First-principles data

With TM, we obtain for a neutral gold monovacancy in Au1 Mg4 Pd1 Pt2 (space group R$\bar{3}$m, rhombohedral) (32-atom cell) a mean density of states in a window of roughly ±0.4 eV centred on E$_{F}$ of 0.344 states/eV per atom. Calculations on the (010) F1 Se1 Tl3 surface (space group P2$_{1}$/m, monoclinic) (6.3 Å film) with HSE06 hybrid DFT yield a calculated band gap E$_{g}$ of 1.70 eV. With DFT (PBEsol), we obtain for a substitutional gallium impurity at the zinc site in Hf1 Ir2 Zn1 (space group Fm$\bar{3}$m, cubic) (1 in 8) (remark: doubtful) a mean density of states in a window of roughly ±0.4 eV centred on E$_{F}$ of 0.411 states/eV per atom. Calculations on a substitutional zirconium impurity at the hafnium site in Cu1 Hf1 Pd2 (space group Pmmn, orthorhombic) (1 in 8) with r²SCAN+SOC (remark: doubtful: it includes the strain energy of another functional's geometry) yield a substitutional energy of 0.07 eV. Calculations on zinc-blende AlP with SOGGA11 yield a birefringence n$_{∥}$ − n$_{⊥}$ relative to the optic axis of 0.000. With DFT-LDA, we obtain for a substitutional sulfur impurity at the oxygen site in Al2 O1 Sc6 (space group Fm$\bar{3}$m, cubic) (1 in 4) a mean density of states in a window of roughly ±0.4 eV centred on E$_{F}$ of 0.979 states/eV per atom. Calculations on the (10-10) surface of delta-Pd2Al3 (space group P-3m1) (18.2 Å film) with r2SCAN meta-GGA yield a surface energy per unit area of 1.93 J m⁻². With r²SCAN+D4, we obtain for a substitutional arsenic impurity at the sulfur site (site 1 of 3) in Ba1 Cu1 La1 S3 (space group Pnma, orthorhombic) (1 in 24) a net spin magnetic moment per cell of 0.994 μ_B and a largest on-site spin moment of 0.174 μ_B. Calculations on a neutral Ba vacancy in BaCu2In (space group R-3m) (32-atom cell) with HSE06 hybrid DFT yield a mean density of states in a window of roughly ±0.4 eV centred on E$_{F}$ of 0.462 states/eV per atom. Calculations on Ni5 Pd1 (space group P$\bar{3}$m1, trigonal) with DFT (PBEsol) yield a K$_{0}$ of 221 GPa. With PBEsol+DMFT, we obtain for Fe3 Ir1 (space group R$\bar{3}$m, rhombohedral) a largest lasting magnetic moment of any d shell in the paramagnetic regime of 2.184 μ_B and a highest instantaneous on-site magnetic moment of the d electrons of 2.562 μ_B. Calculations on Fe1 La2 Li1 O6 (space group R$\bar{3}$, rhombohedral) with vdW-DF-cx (remark: not the ground state) yield a largest on-site spin moment of 2.261 μ_B. Calculations on a neutral aluminum monovacancy in Al1 La1 O6 Ti2 (space group Pmc2$_{1}$, orthorhombic) (40-atom cell, from the pure elements) with DFT-LDA (remark: doubtful: it includes the strain energy of another functional's geometry) yield an E$_{f}$ of -0.30 eV. Experimentally, CaHfS3 (Pnma) has a = 6.98, b = 9.54, c = 6.52 Å (quoted experimental cell, on the paper's own axes). With r2SCAN meta-GGA, we obtain for CaHfS3 (space group Pnma) a lattice constant a of 6.999 Å, a b lattice parameter of 9.561 Å and a unit-cell parameter c of 6.533 Å. With HSE06 hybrid DFT, we obtain for the (100) Al1 Cu8 surface (space group I4/mmm, tetragonal) (7.6 Å film) (remark: doubtful) a mean density of states in a window of roughly ±0.2 eV centred on E$_{F}$ of 0.232 states/eV per atom. With r2SCAN meta-GGA, we obtain for a neutral gallium monovacancy (8-fold site) in Au6 Ga4 Sr1 (space group P$\bar{6}$m2, hexagonal) (33-atom cell) an avg. 1NN radial relaxation around the defect (+ outward, − inward) of -0.180 Å and a maximum atomic displacement in the host lattice of 0.859 Å. With HISS, we obtain for the (110) Co3 Ni2 Si5 surface (space group P4/mmm, tetragonal) (7.9 Å film) a calculated band gap E$_{g}$ of 0.00 eV. Calculations on neutral antisite gold on the indium sublattice in Al3 Au2 In1 (space group P$\bar{4}$m2, tetragonal) (24-atom cell, from the pure elements) with HSE06 hybrid DFT (remark: doubtful: it includes the strain energy of another functional's geometry) yield an E$_{f}$ of 0.39 eV. With LDA+U, we obtain for neutral antisite chromium on the copper sublattice in Cr1 Cu2 Se4 (space group I$\bar{4}$2m, tetragonal) (35-atom cell) a net spin magnetic moment per cell of 5.001 μ_B and a largest on-site spin moment of 3.226 μ_B. With RS-DDH, we obtain for Al2 Ge1 La2 O10 Si1 (space group C2, monoclinic) a calculated band gap E$_{g}$ of 6.87 eV. Calculations on Sc substituting for Hf (site 4 of 4) in Hf7TiC8 (space group C2/m) (7.14% Sc) with DFT (PBEsol) yield a mean density of states in a window of roughly ±0.4 eV centred on E$_{F}$ of 0.168 states/eV per atom. With rev-vdW-DF2, we obtain for a substitutional bismuth impurity at the selenium site (site 4 of 4) in Pt4 S1 Se4 Te3 (space group P1, triclinic) (1 in 8) (remark: doubtful: the average over energy may be far from the value at the Fermi level itself, and can even change the other way) a mean density of states in a window of roughly ±0.4 eV centred on E$_{F}$ of 0.347 states/eV per atom. With PET-MAD-S 1.6 (machine-learned potential), we obtain for neutral antisite aluminum on the lanthanum sublattice in Al2 Co1 La1 Mg1 (space group P4/mmm, tetragonal) (30-atom cell, from the pure elements) an E$_{f}$ of 1.97 eV. With r2SCAN meta-GGA, we obtain for Ca3 P3 S2 Te1 Y3 (space group Cm, monoclinic) (remark: doubtful) a conduction-band effective mass of 0.33 m_e.